Simulation summary

When cubic lead nickel tungstate (Pb2NiWO6) in Fm-3m ([001] axis strained uniaxially by -2%) is calculated with r2SCAN, the volume is 12.5 Å³ per atom.
We ran PBE on tetragonal TiHfSr2O6 in I4/m and found that its volume is 13.1 Å³ per atom.
When rhombohedral PtMgO2 in R-3m ([11-20] axis strained uniaxially by +1%) is calculated with SevenNet-0 (machine-learned potential), the volume is 11.8 Å³ per atom.
We ran PBE on Pt2Ni2GeSi3 in P4mm (-1% biaxial strain in the (001) plane) and found that its volume is 13.7 Å³ per atom.
When orthorhombic Al2NiCo in Cmcm ((001) in-plane biaxial strain of +2%) is calculated with MACE-MPA-0 (machine-learned potential), the volume is 12.1 Å³ per atom.
We ran WC on trigonal ZnPbSSe in P3m1 (at 2 GPa) and found that its volume is 26.9 Å³ per atom.
When orthorhombic TlYOSe in Pmm2 ((010) in-plane biaxial strain of +1.6%) is calculated with PET-MAD-S 1.6 (machine-learned potential) (remark: doubtful: it relaxed to a cell whose proportions differ from the given one's by over 8%), the volume is 29.0 Å³ per atom.
When PbGe in F-43m is calculated with PBE, the volume is 33.2 Å³ per atom.
When rock-salt RbBr in Fm-3m is calculated with PBE, the volume is 43.2 Å³ per atom. When it is measured, the volume is 40.65 Å³/atom (diffraction).
We ran PBE on orthorhombic In4CuAg3 in Pmm2 ((001) in-plane biaxial strain of -0.75%) and found that its volume is 21.2 Å³ per atom.
We ran MACE-MPA-0 (machine-learned potential) on hexagonal gadolinium oxide and found that its volume is 14.4 Å³ per atom. Measurements on Gd2O3 (Ia-3) find a volume of 15.70 Å³/atom (diffraction).
We ran CHGNet 0.3.0 (machine-learned potential) on tetragonal NaNbO3 in P4/mbm (+1% biaxial strain in the (110) plane) and found that its volume is 12.7 Å³ per atom. Experiment gives unstrained NaNbO3 (Pbcm) a volume of 11.92 Å³/atom (diffraction).
When Fe5Co4Pt2Ni3 in P4mm (+3% uniaxial strain along [001]) is calculated with SevenNet-l3i5 (machine-learned potential) (remark: doubtful: it relaxed to a cell whose proportions differ from the given one's by over 8%), the volume is 12.0 Å³ per atom.
When η-AuSn4 in Ccce is calculated with PET-MAD-S 1.6 (machine-learned potential), the volume is 25.6 Å³ per atom. In the lab, AuSn4 (Aea2) shows a volume of 24.84 Å³/atom (diffraction).
When cubic CuPtW6 in Pm-3 is calculated with PBEsol, the volume is 15.1 Å³ per atom.
We ran PET-OMAD-S (machine-learned potential) on RbBaInP2 in P-4m2 and found that its volume is 38.9 Å³ per atom.
When CdZn3Se3Te in Cm (-3.6% uniaxial strain along [010]) is calculated with PBE, the volume is 26.4 Å³ per atom.
We ran PET-OMat-S (machine-learned potential) on hexagonal Rb4PCl in P-6m2 (at 1 GPa) and found that its volume is 35.3 Å³ per atom.
We ran PET-OMat-S (machine-learned potential) on hexagonal Cu3Co in P6_3/mmc and found that its volume is 11.6 Å³ per atom.
We ran GFN1-xTB (tight binding) on spinel cadmium gallate in Fd-3m ([110] axis strained uniaxially by -2%) and found that its volume is 12.2 Å³ per atom.
When monoclinic RbCs5Br6 in P2/m ([100] axis strained uniaxially by -2.4%) is calculated with PW91, the volume is 39.9 Å³ per atom.
We ran PET-OMat-S (machine-learned potential) on MnV2RuO6 in R3 and found that its volume is 11.0 Å³ per atom.
When rhombohedral Al2PAs in R3m ((0001) in-plane biaxial strain of +3.6%) is calculated with WC, the volume is 22.8 Å³ per atom.
When monoclinic Ge15Si in Pm ([010] axis strained uniaxially by -3%) is calculated with PBEsol, the volume is 22.3 Å³ per atom.
When trigonal AlGaAsSb in P3m1 is calculated with PBE, the volume is 26.7 Å³ per atom.
When rhombohedral Ni2MnBiO6 in R3 is calculated with PBE+U, the volume is 11.3 Å³ per atom.
We ran LDA on orthorhombic CdPb3Te4 in Imma and found that its volume is 30.7 Å³ per atom.
When rhombohedral Si3V2CN4 in R-3m is calculated with LDA, the volume is 8.6 Å³ per atom.
When rhombohedral W2NbV2C5 in R-3m (at 10 GPa) is calculated with MS2, the volume is 9.7 Å³ per atom.
We ran PET-OMat-S (machine-learned potential) on rhombohedral Zn2SeTe in R3m ((0001) in-plane biaxial strain of +0.5%) and found that its volume is 26.8 Å³ per atom.
We ran PBE on monoclinic Ni3Ca4C5 in C2/m and found that its volume is 15.7 Å³ per atom.
We ran LDA on trigonal ZrSSe in P3m1 and found that its volume is 22.3 Å³ per atom.